Calculated properties

We ran PET-OMat-S+D3(BJ) (machine-learned potential) on Cs2TiCl6 (Fm-3m) and found that its volume is 30.0 Å³/atom. As measured, it has a volume of 29.64 Å³/atom (diffraction).

When trigonal ordered W0.25Mo0.75S0.75Se1.25 (P3m1, no. 156) ((0001) biaxial strain, ε = +2.4%) is calculated with rev-vdW-DF2 (remark: doubtful: the gap is so narrow that the bands may be inverted), the me* is 0.78 m_e.